DFT results

| Compound | Symmetry | Case | Functional | Remark | Result | measured |
|---|---|---|---|---|---|---|
| AgCu3Ni2Sn2 | R3m | at 10 GPa | DFT-PBE | - | density of states within about 0.2 eV of the Fermi level 0.381 states/eV per atom | - |
| MoN3TiV | Imm2 | at 9 GPa | DFT-r2SCAN | - | density of states within about 0.2 eV of the Fermi level 0.594 states/eV per atom | - |
| GeTiW | P-62m | +1% biaxial strain in the (11-20) plane | DFT-PBEsol | - | density of states within about 0.2 eV of the Fermi level 0.889 states/eV per atom; energy relative to the unstrained cell 2.005 meV/atom; mean in-plane stress, positive in tension 2.275 GPa | - |
| NaSeTeTi | R3m | at 8 GPa | DFT-PBEsol | - | density of states within about 0.2 eV of the Fermi level 0.621 states/eV per atom; mean Fermi velocity 3.259 10⁵ m/s | - |
| C4MoSi3 | P3m1 | +4.5% shear strain between [11-20] and [1-100] | DFT (LDA) | - | density of states within about 0.2 eV of the Fermi level 0.279 states/eV per atom | - |
| ZrWMo2N4 | P2/m | +1.5% uniaxial strain along [010] | RPBE | - | density of states within about 0.2 eV of the Fermi level 0.465 states/eV per atom | - |
| rock salt NZr | - | - | DFT-PBEsol | - | density of states within about 0.2 eV of the Fermi level 0.326 states/eV per atom; mean Fermi velocity 10.37 10⁵ m/s | - |
| Ag7In3 | P3m1 | -1.5% biaxial strain in the (0001) plane | PBE+D3(BJ)+SOC | - | density of states within about 0.2 eV of the Fermi level 0.324 states/eV per atom | - |
| ReSSe | P63mc | - | r2SCAN+rVV10 | - | density of states within about 0.2 eV of the Fermi level 0.702 states/eV per atom | - |
| InNi2Sn | Fm-3m | +2% biaxial strain in the (001) plane, other dimensions held | SCAN | - | density of states within about 0.2 eV of the Fermi level 0.333 states/eV per atom; mean Fermi velocity 7.917 10⁵ m/s | - |
| CHfN2W2 | P3m1 | - | revTPSS | - | density of states within about 0.2 eV of the Fermi level 0.426 states/eV per atom | - |
| In2NSb | Cm | -3.6% uniaxial strain along [100] | DFT-PBE | doubtful: the average over energy may be far from the value at the Fermi level itself, and can even change the other way | density of states within about 0.2 eV of the Fermi level 0.167 states/eV per atom | - |
| CN2Ta6 | P312 | - | DFT-PBE | - | density of states within about 0.2 eV of the Fermi level 0.305 states/eV per atom; shear modulus (Hill average) 151.8 GPa; Young's modulus (Hill average) 385.7 GPa; elastic constant C11 474.1 GPa; elastic constant C12 173.4 GPa; elastic constant C13 185.3 GPa | - |
| Ge2Si2Ti3W | Pm | - | WC | - | density of states within about 0.2 eV of the Fermi level 0.524 states/eV per atom | - |
| CuCoAl2 | P4/mmm | - | DFT-PBEsol | - | density of states within about 0.2 eV of the Fermi level 0.477 states/eV per atom; mean Fermi velocity 4.418 10⁵ m/s | - |
| Ge5C3 | P3m1 | at 4 GPa | DFT (LDA) | - | density of states within about 0.2 eV of the Fermi level 0.307 states/eV per atom | - |
| Ag2S3Sb2Te3 | Cm | - | vdW-DF2 | doubtful | density of states within about 0.2 eV of the Fermi level 0.385 states/eV per atom | - |
| FeB-type TiSi | Pnma | - | LDA (VWN) | - | density of states within about 0.2 eV of the Fermi level 0.301 states/eV per atom | - |
| ordered Sn0.5Si0.5C | R3m | - | DFT-PBE | - | density of states within about 0.2 eV of the Fermi level 0.102 states/eV per atom | - |
| FeNbO2S2 | Pm | at 8 GPa | DFT-PBE | - | density of states within about 0.2 eV of the Fermi level 0.333 states/eV per atom; spin polarisation near the Fermi level -98.00 %; largest spin moment on one atom 0.922 μB | - |
| Mo2IrCo | P3m1 | -0.5% biaxial strain in the (0001) plane | DFT-PBEsol | - | density of states within about 0.2 eV of the Fermi level 0.946 states/eV per atom; mean Fermi velocity 3.586 10⁵ m/s; spin polarisation near the Fermi level -19.83 %; largest spin moment on one atom 0.711 μB; energy relative to the unstrained cell 1.342 meV/atom; mean in-plane stress, positive in tension -2.962 GPa | - |
| As2BaMn2 | I4/mmm | at 20 GPa | PW91 | - | density of states within about 0.2 eV of the Fermi level 0.620 states/eV per atom; spin polarisation near the Fermi level -5.73 %; largest spin moment on one atom 1.562 μB | As2BaMn2 (ThCr2Si2 type, I4/mmm) at ambient pressure: ordered moment = 3.9 μB (for Mn) |
| ordered W0.5Mo0.5 | C2/m | - | WC | - | density of states within about 0.2 eV of the Fermi level 0.540 states/eV per atom | - |
| CeCu2LaSn2 | P-3m1 | +3% biaxial strain in the (11-20) plane | DFT-PBEsol | - | density of states within about 0.2 eV of the Fermi level 1.438 states/eV per atom; spin polarisation near the Fermi level 76.22 %; largest spin moment on one atom 0.769 μB | - |
| HfS4V | - | 2D slab, -0.8% uniaxial strain in its plane, at right angles to a shortest lattice vector | DFT-PBEsol | - | density of states within about 0.2 eV of the Fermi level 0.470 states/eV per atom; spin polarisation near the Fermi level 74.04 %; largest spin moment on one atom 0.966 μB; energy relative to the unstrained cell 0.557 meV/atom; uniaxial stress, positive in tension -0.603 N/m | - |
| HfSi4TiZr2 | Pmm2 | at 6 GPa | DFT-PBEsol | - | density of states within about 0.2 eV of the Fermi level 0.414 states/eV per atom | - |
| Ta5W3 | P2/m | +3% shear strain between [001] and [010] | DFT-PBE | - | density of states within about 0.2 eV of the Fermi level 0.795 states/eV per atom; energy relative to the unstrained cell 4.027 meV/atom; shear stress 2.417 GPa | - |
| HfZr2TiN4 | Pmm2 | -0.75% uniaxial strain along [100] | PW91 | - | density of states within about 0.2 eV of the Fermi level 0.374 states/eV per atom | - |
| BaO6Ru2Sr | Fm-3m | - | DFT-r2SCAN | - | density of states within about 0.2 eV of the Fermi level 0.266 states/eV per atom; spin polarisation near the Fermi level -57.62 %; largest spin moment on one atom 1.433 μB | - |
| AlGaP4Sc2 | P4/mmm | - | DFT-PBE | - | density of states within about 0.2 eV of the Fermi level 0.270 states/eV per atom | - |
| HfCo3B2 | P6/mmm | - | DFT-PBEsol | doubtful | density of states within about 0.2 eV of the Fermi level 0.401 states/eV per atom | - |
| AlBi2O6Ti | P4/mmm | - | revPBE | - | density of states within about 0.2 eV of the Fermi level 0.296 states/eV per atom | - |